DFT results

Compound, Space group, System, Theory, Remark, Result, measured
face-centered cubic Rh, -, -, DFT (r2SCAN), -, average volume per atom 13.8 Å^3/atom, volume 13.75 Å³/atom (diffraction)
monoclinic CoLiCsF4, P2_1/c, -, PBE+U, -, unit-cell parameter a 5.790 Å; lattice parameter b 9.377 Å; lattice constant c 11.43 Å; angle between the a and c axes of the conventional cell 119.9 deg, -
anatase-type ZrO2, I4_1/amd, -, DFT (PBEsol), -, static dielectric constant 15.5, ZrO2 (phase not stated): static permittivity 25 (gate dielectric)
NiFe, P-6m2, +1.5% shear strain between [1-100] and [0001], optB88-vdW, -, net magnetization 1.55 μB/atom, "unstrained Fe0.5Ni0.5 (alloy, Fm-3m): saturation moment per atom 1.56 μB (single crystal, 300 K, disordered, volume magnetization)"
orthorhombic Fe3Mn2, Fmmm, -1.2% biaxial strain in the (001) plane, DFT (PBEsol), -, average volume per atom 10.5 Å^3/atom, -
SnTiSe4, -, freestanding sheet, rSCAN, doubtful, electronic DOS in a window of about ±0.2 eV centered on the Fermi energy 0.191 states/eV per atom, -
trigonal ordered In0.5Al0.5As, P-3m1, on the lattice of GaAlAs2, optB88-vdW, without LO-TO splitting, highest optical phonon frequency at Γ 286 1/cm, -
monoclinic ordered Ta0.2Nb0.8N, C2/m, -, MACE-MPA-0 (machine-learned potential), -, G_H 62.16 GPa; Young's modulus E in the Hill approximation 173.9 GPa; polycrystalline Poisson's ratio ν (Hill average) 0.399; polycrystalline P-wave velocity 6.319 km/s; transverse sound velocity v_t of the polycrystalline aggregate 2.588 km/s; elastic-constant Debye temperature T_D 390.5 K, -
tetragonal SnF4, I4/mmm, -, SCAN, -, conduction-band effective mass 0.56 mₑ, -
orthorhombic PbSi3C2Ge2, Pmm2, -, PW91, -, electronic DOS in a window of about ±0.2 eV centered on the Fermi energy 0.190 states/eV per atom, -
orthorhombic ordered Mo0.75W0.25S2, Imm2, +1% uniaxial strain along [100], PET-OMat-S+D3(BJ) (machine-learned potential), -, average volume per atom 17.6 Å^3/atom, -
tetragonal GaAuTe2, P4/mmm, P4/mmm order with 50% unlike pairs, DFT (PBE), -, electronic DOS in a window of about ±0.4 eV centered on the Fermi energy 0.433 states/eV per atom, -
orthorhombic MoW2NbSe8, Pmm2, -0.75% biaxial strain in the (010) plane, GFN1-xTB (tight binding), -, average volume per atom 18.4 Å^3/atom, -
cubic CsPbBr3, Pm-3m, -2.4% uniaxial strain along [110], DFT (PBE), -, orientationally averaged effective hole mass (harmonic average) 0.178 mₑ; elastic strain energy 1.149 meV atom⁻¹; uniaxial tensile stress (negative in compression) -0.352 GPa, "unstrained CsPbBr3 (Pnma): hole mass 0.24 m_e (single crystal, angle-resolved photoelectron spectroscopy)"
monoclinic W7Ta, C2/m, -1.5% biaxial strain in the (001) plane, DFT (PBEsol), -, average volume per atom 15.6 Å^3/atom, -
wolframite-type MgWO4, P2/c, -, DFT (r2SCAN), doubtful, orientationally averaged effective hole mass (harmonic average) 3.999 mₑ, -
trigonal Sc2LaN3, P-3m1, -, PBE0, "doubtful: the step to a band edge, which was taken from another method's bands, may not hold here", theoretical lowest direct band-gap energy E_dir 1.928 eV, -
rhombohedral Fe2CaB2O7, R-3c, -, PBE+U, -, unit-cell parameter a 5.000 Å; lattice constant c 48.56 Å, -
low-temperature monoclinic BiBaO3, P2_1/c, -, DFT (PBEsol), -, electronic DOS in a window of about ±0.4 eV centered on the Fermi energy 0.105 states/eV per atom, -
TlRbH2, P4/mmm, -, DFT (PBE), -, elastic-constant Debye temperature T_D 133.1 K, -
orthorhombic CoAgNa4O4, Pmn2_1, -, DFT (r2SCAN), -, maximum local spin moment 2.880 μ_B, -
orthorhombic Ru2CuAg, Pmmm, -, DFT (r2SCAN), -, electronic DOS in a window of about ±0.2 eV centered on the Fermi energy 1.145 states/eV per atom; mean Fermi velocity ⟨v_F⟩ 3.487 10⁵ m/s, -
trigonal ordered Mg0.5Cd0.5Se, P3m1, -, DFT (PBE), -, "theoretical density 4.315 g/cc; average nearest-neighbour interatomic distance 2.622 Å; unit-cell parameter a 4.321 Å; lattice constant c 7.012 Å; ⟨d_NN⟩ (Se site, 4-fold coordination) 2.642 Å", -
PbTiCSe, R3m, -, rev-vdW-DF2, -, average volume per atom 24.6 Å^3/atom, -
cubic HgCs2S, Fm-3m, -, DFT (r2SCAN), -, G_H 8.10 GPa; Young's modulus E in the Hill approximation 20.95 GPa; C11 23.90 GPa; C12 13.44 GPa; C44 10.85 GPa, -
tetragonal WS3, P4/nmm, -, optB88-vdW, -, enthalpy of formation -0.27 eV per atom, -
monoclinic ordered Zr0.5Ti0.5Si2, P2/c, -, DFT (r2SCAN), -, electronic DOS in a window of about ±0.4 eV centered on the Fermi energy 0.339 states/eV per atom, -
Bi2Se2Te, -, freestanding sheet, DFT (PBEsol), doubtful, CBM depth below vacuum 5.05 eV, -
monoclinic ordered Ge0.25Si0.75O2, C2, +2% biaxial strain in the (001) plane, LAK, -, theoretical electronic band gap 5.42 eV, -
Ge7Si, Pmm2, -1.5% biaxial strain in the (100) plane, DFT (PBE), -, average volume per atom 23.1 Å^3/atom, -
monoclinic ordered MoS0.75Se1.25, Pm, +1% uniaxial strain along [100], GFN1-xTB (tight binding), doubtful: it relaxed to a cell whose proportions differ from the given one's by over 8%, conduction-band effective mass 0.88 mₑ, -
hexagonal MoB2, P6_3/mmc, -, PET-OMAD-S (machine-learned potential), -, wavenumber of the lowest-lying optical phonon at the Brillouin zone centre (negative if imaginary) 114.6 1/cm, -